First-principles data

Experiment gives NiWO4 (P2/c) a highest zone-centre phonon of 892 cm⁻¹ (monoclinic wolframite, single crystal, 300 K, polarized Raman scattering). SevenNet-l3i5 (machine-learned potential) gives monoclinic nickel tungstate (remark: not the ground state; without LO-TO splitting) a highest-frequency Γ mode without LO–TO splitting of 846 1/cm.

PET-MAD-S 1.6 (machine-learned potential) predicts that Zn3HgMgSe5 in R3m (remark: without LO-TO splitting) has a highest-frequency Γ mode without LO–TO splitting of 321 1/cm.

Experiment gives unstrained CdO (rocksalt, Fm-3m) a highest zone-centre phonon of 262 cm⁻¹ (infrared measurements). PET-OMat-S (machine-learned potential) predicts that zinc blende cadmium oxide (+1.5% biaxial strain in the (001) plane) (remark: without LO-TO splitting) has a highest-frequency Γ mode without LO–TO splitting of 318 1/cm.

DFT (PBEsol) gives GeZnO2 in P3m1 (remark: without LO-TO splitting) a highest-frequency Γ mode without LO–TO splitting of 540 1/cm.

r2SCAN+D3(BJ) predicts that lithium aluminum disulfide in P3m1 (remark: without LO-TO splitting) has a highest-frequency Γ mode without LO–TO splitting of 576 1/cm.

PET-MAD-S 1.6+D3(BJ) (machine-learned potential) gives Ge4S7Se in P3m1 (remark: without LO-TO splitting) a highest-frequency Γ mode without LO–TO splitting of 417 1/cm.

MACE-MPA-0 (machine-learned potential) predicts that Pd5CoGe2Si in Pm (remark: without LO-TO splitting) has a highest-frequency Γ mode without LO–TO splitting of 333 1/cm.

MACE-MPA-0 (machine-learned potential) predicts that Nb2PbSrO6 in P4/mmm (remark: without LO-TO splitting) has a highest-frequency Γ mode without LO–TO splitting of 535 1/cm.

DFT (PBEsol) gives WNb in Cmmm (+1.5% uniaxial strain along [010], other dimensions held) (remark: without LO-TO splitting) a highest-frequency Γ mode without LO–TO splitting of 230 1/cm.

GFN1-xTB (tight binding) predicts that GaAl3As4 in Amm2 (+2.4% biaxial strain in the (100) plane) (remark: without LO-TO splitting) has a highest-frequency Γ mode without LO–TO splitting of 330 1/cm.

Measurements on unstrained InSb (F-43m) find a highest zone-centre phonon of 184.8 cm⁻¹. PBE+D3 predicts that zinc blende indium antimonide in F-43m (-1% uniaxial strain along [111]) (remark: without LO-TO splitting) has a highest-frequency Γ mode without LO–TO splitting of 173 1/cm.

DFT (PBEsol) gives AlMg in P4/mmm (remark: without LO-TO splitting) a highest-frequency Γ mode without LO–TO splitting of 281 1/cm.

MACE-MPA-0 (machine-learned potential) predicts that RuZrSr2O6 in I4/m (remark: without LO-TO splitting) has a highest-frequency Γ mode without LO–TO splitting of 720 1/cm.

PET-OMat-S (machine-learned potential) gives CsCl-type MgAu (remark: without LO-TO splitting) a highest-frequency Γ mode without LO–TO splitting of 188 1/cm.

DFT (PBE) predicts that delta-tungsten mononitride in P-6m2 (remark: without LO-TO splitting) has a highest-frequency Γ mode without LO–TO splitting of 463 1/cm.

r2SCAN meta-GGA predicts that HfSe2 in P21/c (-2% biaxial strain in the (100) plane) (remark: without LO-TO splitting) has a highest-frequency Γ mode without LO–TO splitting of 252 1/cm.

PET-OMAD-S (machine-learned potential) gives CdHgSe2 in P3m1 (+2.4% uniaxial strain along [1-100], other dimensions held) (remark: without LO-TO splitting) a highest-frequency Γ mode without LO–TO splitting of 173 1/cm.

SevenNet-l3i5 (machine-learned potential) gives FeIrMn6N2 in Fm-3m (remark: without LO-TO splitting) a highest-frequency Γ mode without LO–TO splitting of 601 1/cm.

SevenNet-l3i5 (machine-learned potential) predicts that Cs2Nb2I3Br3 in Amm2 (+0.5% biaxial strain in the (001) plane) (remark: without LO-TO splitting) has a highest-frequency Γ mode without LO–TO splitting of 274 1/cm.

PBE+U predicts that In2ScAlO4 in P-3m1 (remark: without LO-TO splitting) has a highest-frequency Γ mode without LO–TO splitting of 604 1/cm.

PBE+D3(BJ) predicts that TlSbO2 in P4mm (remark: without LO-TO splitting) has a highest-frequency Γ mode without LO–TO splitting of 449 1/cm.

Measurements on unstrained TiO2 (rutile, P42/mnm) find a highest zone-centre phonon of 826 cm⁻¹ (single crystal, B2g mode). DFT (PBE) gives rutile (titanium dioxide) (+1.5% biaxial strain in the (001) plane, other dimensions held) (remark: without LO-TO splitting) a highest-frequency Γ mode without LO–TO splitting of 741 1/cm.

Measurements on unstrained AgBr (Fm-3m) find a highest zone-centre phonon of 85 cm⁻¹ (25 K, far-infrared reflection). PET-MAD-S 1.6+D3(BJ) (machine-learned potential) gives bromargyrite (silver bromide) (-0.5% biaxial strain in the (111) plane) (remark: without LO-TO splitting) a highest-frequency Γ mode without LO–TO splitting of 89 1/cm.

DFT (PBEsol) predicts that a sheet of NbWS4 (remark: without LO-TO splitting) has a highest-frequency Γ mode without LO–TO splitting of 402 1/cm.

DFT (PBEsol) predicts that PZT 50/50 in P4/mmm (remark: without LO-TO splitting) has a highest-frequency Γ mode without LO–TO splitting of 741 1/cm.

WC predicts that Pb2SSe in P4/mmm (+2% uniaxial strain along [001]) (remark: without LO-TO splitting) has a highest-frequency Γ mode without LO–TO splitting of 100 1/cm.

DFT (PBE) gives hexagonal barium zirconium selenide (at 3 GPa) (remark: without LO-TO splitting) a highest-frequency Γ mode without LO–TO splitting of 294 1/cm.

MACE-MPA-0 (machine-learned potential) gives Al4B4Sb5As3 in P3m1 (remark: without LO-TO splitting) a highest-frequency Γ mode without LO–TO splitting of 500 1/cm.

DFT-LDA predicts that breithauptite (nickel antimonide) in P6_3/mmc (+2% uniaxial strain along [0001]) (remark: without LO-TO splitting) has a highest-frequency Γ mode without LO–TO splitting of 245 1/cm.

When unstrained LiOH (P4/nmm) is measured, the highest zone-centre phonon is 3678 cm⁻¹ (powder, infrared absorption). r2SCAN+D3(BJ) gives lithium hydroxide in P4/nmm (-2.4% uniaxial strain along [110]) (remark: without LO-TO splitting) a highest-frequency Γ mode without LO–TO splitting of 3860 1/cm.

DFT (PBE) predicts that Al2NP in P3m1 (remark: without LO-TO splitting) has a highest-frequency Γ mode without LO–TO splitting of 631 1/cm.

PET-MAD-S 1.6+D3(BJ) (machine-learned potential) predicts that Au2LiKS2 in Amm2 (+1.6% biaxial strain in the (001) plane) (remark: without LO-TO splitting) has a highest-frequency Γ mode without LO–TO splitting of 339 1/cm.